Computed values

crystal	space group	system	theory	atomic volume [Å³/atom]	expt.
trigonal Ra2SrBi2	P-3m1, trigonal	-	r²SCAN+rVV10	47.0	-
hexagonal EuCl2	P-62m, hexagonal	-	r²SCAN+rVV10	24.3	-
trigonal Pb6As2S11	P-3, trigonal	-	DFT-r2SCAN	30.8	-
tetragonal BaGd2P2	I4/mmm, tetragonal	-	DFT-r2SCAN	30.8	-
cubic UB12	Fm-3m, cubic	-	DFT-PBE	7.9	volume 8.01 Å³/atom (diffraction)
cubic Ni3Ga	Fm-3m, cubic	-	DFT-r2SCAN	11.1	-
Zr5Sb4	P63/mcm	-	r²SCAN+rVV10	22.0	-
orthorhombic TiNiGe	Pnma, orthorhombic	-	DFT-r2SCAN	13.7	-
M'-YTaO4	P2/c, monoclinic	-	DFT-r2SCAN	12.3	volume 12.21 Å³/atom (diffraction)
orthorhombic InIrS3	Fddd, orthorhombic	nonmagnetic calculation	DFT-r2SCAN	20.2	-
rhombohedral CaHfO3	R32, rhombohedral	-	DFT-r2SCAN	13.3	-
orthorhombic CsTh2Se6	Immm, orthorhombic	-	r²SCAN+rVV10	30.6	-
rhombohedral Cs2KAu3Sb2	R-3m, rhombohedral	-	r²SCAN+rVV10	34.9	-
monoclinic CrMo(PO4)2	C2/m, monoclinic	-	DFT-r2SCAN	11.0	-
rhombohedral Ca7La2Os	R-3m, rhombohedral	-	DFT-r2SCAN	42.0	-
rhombohedral CsLiCd3S4	R3m, rhombohedral	-	DFT-HSE06	25.8	-
tetragonal AgInI2	I4/mcm, tetragonal	-	DFT-HSE06	34.4	-
SrRu3Ga2	P6/mmm	-	DFT-r2SCAN	17.8	-
rhombohedral PdGeF6	R-3, rhombohedral	-	r²SCAN+rVV10	12.0	-
trigonal Li4CrSe2Br3	P-3m1, trigonal	-	r²SCAN+rVV10	19.1	-
NaScTe2	R-3m	-	r²SCAN+rVV10	28.4	-
monoclinic Tl2Mn(H2P2O7)2(O2)	C2/m, monoclinic	-	r²SCAN+U	13.3	-
tetragonal Sr2SbI	I4_1/amd, tetragonal	-	r²SCAN+rVV10	38.6	-
rhombohedral Ni3SnSbS2	R-3m, rhombohedral	-	DFT-r2SCAN	16.4	-